DFT results

Ba₂ZnO₂Br₂ (space group C2/m) by hybrid DFT (HSE06) → E_f -2.30 eV/atom
Sc₂InAl₂N₅ (space group R3m) by r²SCAN0 → mean atomic volume 10.2 Å³ per atom
Ga₅AlP₄Sb₂ (space group Pmm2), biaxial ε_∥ = +0.75%, (001) plane by DFT (r2SCAN) → mean atomic volume 23.1 Å³ per atom
CdTe (space group P42/mnm) by SCAN+rVV10 → mean atomic volume 36.3 Å³ per atom; vs experiment: CdTe (F-43m): volume = 34.01 Å³/atom (diffraction)
Sr₂HfSe₄ (space group I4/mmm) by DFT (r2SCAN) → mean atomic volume 29.5 Å³ per atom
Sn₅S₂Se₂Te (space group R3m), biaxial ε_∥ = +2.4%, (101̄0) plane by DFT-PBEsol → mean atomic volume 26.7 Å³ per atom
BaAlZn₂ (space group Fm3̄m) by MACE-MPA-0 (machine-learned potential) → E_f -0.03 eV/atom
2H-VTe2 (space group P63/mmc) by rVV10 → E_f -0.23 eV/atom
LaLu₃N₂Se₂F₂ (space group Cm), (010) biaxial strain, ε_∥ = +1%, ε_⊥ = 0 by DFT-PBEsol → calculated energy gap 1.48 eV
ZrTiCuIn (space group P4mm) by hybrid DFT (HSE06) (remark: doubtful: it includes the strain energy of another functional's geometry) → E_f -0.13 eV/atom
SrHgSi (space group P6₃/mmc) by DFT (r2SCAN) (remark: without LO-TO splitting) → highest Γ-point phonon frequency 262 cm⁻¹
SrAg₂GaSi (space group I4mm) by DFT-PBEsol → electron-phonon resistivity at 300 K 14.4 uOhm cm